We ran GGA-PBEsol on monoclinic La5Pb4 [C2/m] and found that its energy of formation is -0.60 eV/atom. When La5Pb4 (Pnma) is measured, the formation enthalpy is -622 kJ/mol (give or take 0.022, at 300 K, by direct isoperibol calorimetry). We ran r²SCAN on Mg2Cd5STe6 [Cm] and found that its energy of formation is -0.74 eV/atom. When monoclinic MnPtSi2 [P21] is calculated with MACE-MPA-0 (machine-learned potential), the energy of formation is -0.48 eV/atom. When tetragonal Y4CuZn [P4/mmm] is calculated with GGA-PBEsol, the energy of formation is -0.17 eV/atom. We ran r2SCAN+rVV10 on IrCuAl [Imma] (remark: doubtful: it includes the strain energy of another functional's geometry) and found that its energy of formation is -0.28 eV/atom. When monoclinic Rb4RuO4 [C2/m] is calculated with GGA-PBEsol, the energy of formation is -1.26 eV/atom. When trigonal ordered NbS0.5Se0.5Te [P3m1] is calculated with r2SCAN+SOC (remark: doubtful: it includes the strain energy of another functional's geometry), the energy of formation is -0.80 eV/atom. When MoSn4C5 [P3m1] is calculated with optB88-vdW, the energy of formation is 0.84 eV/atom. When tetragonal Pb2Lu2O5 [P4/mmm] is calculated with SOGGA, the energy of formation is -2.18 eV/atom. We ran LDA on cubic ordered Hf0.25Zr0.75CoPdIn [P-43m] (remark: doubtful: it includes the strain energy of another functional's geometry) and found that its energy of formation is -0.45 eV/atom. We ran GGA-PBEsol on SrCa2WN4 [Pmn21] and found that its energy of formation is -1.11 eV/atom. When tetragonal Ba2FeF6 [I4/mmm] is calculated with mBEEF (remark: doubtful: it includes the strain energy of another functional's geometry), the energy of formation is -3.57 eV/atom.